DFT results

Q: What does RPBE give for PtCo6Fe5 (space group Pmmm, No. 47)?
A: The net moment is 1.9 μB per atom.

Task: estimate the r2SCAN result for V2CdMgO7 (space group Ima2, No. 46).
Answer: net moment 0.0 μB per atom

Task: estimate the PBEsol result for cubic perovskite RuBaO3 (at 2 GPa) (remark: doubtful).
Answer: net moment 0.2 μB per atom
As measured, RuBaO3 (3C cubic perovskite, Pm-3m) at ambient pressure has a saturation moment per atom of 0.16 μB.

Task: estimate the optB88-vdW result for TiWHf2O8 (space group Cmm2, No. 35) (-2.4% uniaxial strain along [001]).
Answer: net moment 0.2 μB per atom

Task: estimate the MS2 result for CoKF3 (space group P4/mmm, No. 123).
Answer: net moment 0.0 μB per atom

Task: estimate the LDA result for KCrSe2 (space group R3m).
Answer: net moment 0.7 μB per atom
Measurements on KCrSe2 (R-3m) find a saturation moment per atom of 0.6825 μB (in a saturating field, 2 K, vibrating-sample magnetometry).

Task: estimate the PBE result for MnS2 (space group Fd-3m, No. 227) (-0.75% uniaxial strain along [111]).
Answer: net moment 1.0 μB per atom

Q: What does PBEsol give for Fe3Co (space group Cmmm)?
A: The net moment is 2.2 μB per atom.
In experiments on Fe3Co (phase not stated), the saturation moment per atom is 2.5 μB (approximate peak value of Fe-Co alloys near this composition).